Calculated properties

[r2SCAN+U with independent particles and r2SCAN+U's gap] monoclinic Pr2CuFeO6 [P21/c]: polarization anisotropy of the absorption onset = 0.02 eV, ε_∞ (IPA) = 10.65, α at λ = 589 nm = 19.34 per μm, photovoltaic efficiency limit for an absorber thickness of 30 nm = 11.1 %
[r2SCAN with independent particles and HSE06's gap] triclinic Bi4O7 [P-1]: polarization anisotropy of the absorption onset = 0.23 eV, ε_∞ (IPA) = 5.53, photovoltaic efficiency limit for an absorber thickness of 500 nm = 9.2 %, α at λ = 589 nm = 0.00 per μm
[r2SCAN+U with independent particles and r2SCAN+U's gap] triclinic Cu5O2(AsO4)2 [P-1]: polarization anisotropy of the absorption onset = 0.08 eV, ε_∞ (IPA) = 4.53, α at λ = 589 nm = 2.65 per μm, photovoltaic efficiency limit for an absorber thickness of 30 nm = 7.1 %
[r2SCAN with independent particles and r2SCANh's gap] monoclinic tungsten trioxide (WO3) [P21/c], gap: own, wavelength: 589, thickness: 500: polarization anisotropy of the absorption onset = 0.19 eV, α at λ = 589 nm = 0.00 per μm, photovoltaic efficiency limit for an absorber thickness of 500 nm = 1.0 %, ε_∞ (IPA) = 5.21, Abbe number = 16.1; vs experiment: WO3 (phase not stated): electronic permittivity 5 (298 K, evaporated film)
[r2SCAN with independent particles and HSE06's gap] orthorhombic BaNd2S4 [Pnma]: polarization anisotropy of the absorption onset = 0.22 eV, ε_∞ (IPA) = 5.74, photovoltaic efficiency limit for an absorber thickness of 500 nm = 3.9 %, α at λ = 589 nm = 0.00 per μm
[r2SCAN with independent particles and HSE06's gap] monoclinic zinc arsenate (Zn3(AsO4)2) [P21/c], gap: HSE06, wavelength: 589, thickness: 500: polarization anisotropy of the absorption onset = 0.22 eV, α at λ = 589 nm = 0.00 per μm, photovoltaic efficiency limit for an absorber thickness of 500 nm = 0.0 %, ε_∞ (IPA) = 2.97, Abbe number = 45.5
[r2SCAN with independent particles and HSE06's gap] CaFe2O4-type strontium yttrium oxide, gap: HSE06, wavelength: 589, thickness: 500: polarization anisotropy of the absorption onset = 0.18 eV, α at λ = 589 nm = 0.00 per μm, photovoltaic efficiency limit for an absorber thickness of 500 nm = 0.0 %, ε_∞ (IPA) = 3.63, Abbe number = 45.2
[r2SCAN with independent particles and HSE06's gap] chalcopyrite Ga2SbAs, gap: HSE06, wavelength: 589, thickness: 500: polarization anisotropy of the absorption onset = 0.04 eV, α at λ = 589 nm = 5.76 per μm, photovoltaic efficiency limit for an absorber thickness of 500 nm = 29.2 %, ε_∞ (IPA) = 12.02
[r2SCAN with independent particles and HSE06's gap] orthorhombic BaZn2O3 [Immm], gap: HSE06, wavelength: 589, thickness: 500: polarization anisotropy of the absorption onset = 0.37 eV, α at λ = 589 nm = 0.00 per μm, photovoltaic efficiency limit for an absorber thickness of 500 nm = 0.3 %, ε_∞ (IPA) = 4.00, Abbe number = 29.5
[r2SCAN with independent particles and r2SCANh's gap] monoclinic AsSe2 [C2], gap: own, wavelength: 589, thickness: 500: polarization anisotropy of the absorption onset = 0.23 eV, α at λ = 589 nm = 0.00 per μm, photovoltaic efficiency limit for an absorber thickness of 500 nm = 14.2 %, ε_∞ (IPA) = 7.76
[r2SCAN with independent particles and HSE06's gap] orthorhombic Al2GeO4 [Ama2], gap: HSE06, wavelength: 589, thickness: 500: polarization anisotropy of the absorption onset = 0.07 eV, α at λ = 589 nm = 0.00 per μm, photovoltaic efficiency limit for an absorber thickness of 500 nm = 0.0 %, ε_∞ (IPA) = 3.06, Abbe number = 32.7
[r2SCAN+rVV10 with independent particles and HSE06's gap] chalcopyrite copper gallium sulfide [I-42d]: polarization anisotropy of the absorption onset = 0.12 eV, ε_∞ (IPA) = 6.67, photovoltaic efficiency limit for an absorber thickness of 500 nm = 15.9 %, α at λ = 589 nm = 0.00 per μm; vs experiment: electronic permittivity 6.15 (298 K)
[r2SCAN with independent particles and G0W0's gap] β-magnesium molybdate [C2/m], gap: G0W0, wavelength: 589, thickness: 500: polarization anisotropy of the absorption onset = 0.21 eV, α at λ = 589 nm = 0.00 per μm, photovoltaic efficiency limit for an absorber thickness of 500 nm = 0.0 %, ε_∞ (IPA) = 3.34, Abbe number = 47.5
[r2SCAN with independent particles and HSE06's gap] Cu2CdO4 [I41/a]: polarization anisotropy of the absorption onset = 0.01 eV, ε_∞ (IPA) = 7.82, photovoltaic efficiency limit for an absorber thickness of 500 nm = 20.4 %, α at λ = 589 nm = 3.09 per μm
[r2SCAN+U with independent particles and r2SCAN+U's gap] alpha-MnMoO4-type CrVO4 [C2/m], gap: own, wavelength: 400, thickness: 500: polarization anisotropy of the absorption onset = 0.12 eV, α at λ = 400 nm = 18.98 per μm, photovoltaic efficiency limit for an absorber thickness of 500 nm = 12.8 %, ε_∞ (IPA) = 5.89
[r2SCAN with independent particles and HSE06's gap] monoclinic Bi2Te4O11 [C2/c], gap: HSE06, wavelength: 589, thickness: 500: polarization anisotropy of the absorption onset = 0.08 eV, α at λ = 589 nm = 0.00 per μm, photovoltaic efficiency limit for an absorber thickness of 500 nm = 0.0 %, ε_∞ (IPA) = 4.66, Abbe number = 21.1
[r2SCAN+U with independent particles and r2SCAN+U's gap] Mg3Cr2O7 [Cmc21]: polarization anisotropy of the absorption onset = 0.02 eV, ε_∞ (IPA) = 7.21, α at λ = 589 nm = 21.86 per μm
[r2SCAN with independent particles and HSE06's gap] monoclinic CuNpS2 [P21/c]: polarization anisotropy of the absorption onset = 0.28 eV, ε_∞ (IPA) = 9.39, photovoltaic efficiency limit for an absorber thickness of 30 nm = 14.2 %, α at λ = 589 nm = 20.38 per μm
[r2SCAN with independent particles and HSE06's gap] monoclinic KTl3Se2 [C2/m]: polarization anisotropy of the absorption onset = 0.19 eV, ε_∞ (IPA) = 8.35, photovoltaic efficiency limit for an absorber thickness of 500 nm = 11.2 %, α at λ = 589 nm = 11.22 per μm
[r2SCAN with independent particles and HSE06's gap] spinel zinc gallate, gap: HSE06, wavelength: 589, thickness: 500: polarization anisotropy of the absorption onset = 0.00 eV, α at λ = 589 nm = 0.00 per μm, photovoltaic efficiency limit for an absorber thickness of 500 nm = 0.0 %, ε_∞ (IPA) = 3.51, Abbe number = 45.7; vs experiment: electronic permittivity 3.78 (single crystal, infrared ellipsometry)
[r2SCAN with independent particles and HSE06's gap] hexagonal La2I3Cl3 [P-6], gap: HSE06, wavelength: 589, thickness: 500: polarization anisotropy of the absorption onset = 0.05 eV, α at λ = 589 nm = 0.00 per μm, photovoltaic efficiency limit for an absorber thickness of 500 nm = 0.1 %, ε_∞ (IPA) = 4.42, Abbe number = 19.7
[r2SCAN with independent particles and HSE06's gap] orthorhombic CdBeS2 [Pna21], gap: HSE06, wavelength: 589, thickness: 500: polarization anisotropy of the absorption onset = 0.10 eV, α at λ = 589 nm = 0.00 per μm, photovoltaic efficiency limit for an absorber thickness of 500 nm = 0.7 %, ε_∞ (IPA) = 5.23, Abbe number = 19.9
[r2SCAN+U with independent particles and HSE06's gap] triclinic Gd3CuO6 [P-1], gap: HSE06, wavelength: 589, thickness: 30: polarization anisotropy of the absorption onset = 0.08 eV, α at λ = 589 nm = 0.00 per μm, photovoltaic efficiency limit for an absorber thickness of 30 nm = 5.7 %, ε_∞ (IPA) = 5.13
[r2SCAN with independent particles and HSE06's gap] Zn2Te3O8 [C2/c], gap: HSE06, wavelength: 589, thickness: 500: polarization anisotropy of the absorption onset = 0.18 eV, α at λ = 589 nm = 0.00 per μm, photovoltaic efficiency limit for an absorber thickness of 500 nm = 0.0 %, ε_∞ (IPA) = 3.91, Abbe number = 27.7